With VASP (PBE, half hole), we obtain for F–Si–CH2–Si(O)–NH2 dimers at −1% strain a nitrogen 1s binding-energy shift ΔEB of 0.17 eV and a right-atom Si 2p BE shift of 1.31 eV. Calculations on marcasite-type ruthenium diantimonide with HSE06 yield a calculated band gap of 0.49 eV. Measurements on RuSb2 (Pnnm) find a band gap of 0.29 eV (marcasite, single crystal, electrical resistivity). Calculations on CuAlO2 with 50% CuGaO2, doped with 10^20.3 cm⁻³ Mg, grown at 630 °C with anion share 0.6 and copper share 1 with VASP (PBEsol) yield an acceptor transition level relative to the VBM of 0.497 eV and a compensating charge density (log10 of the value in cm⁻³) of 13.02. Calculations on the Mg-Ti-Ni compound Mg2TiNi2 (I4mm) with PBEsol yield a volume of 15.3 A^3/atom.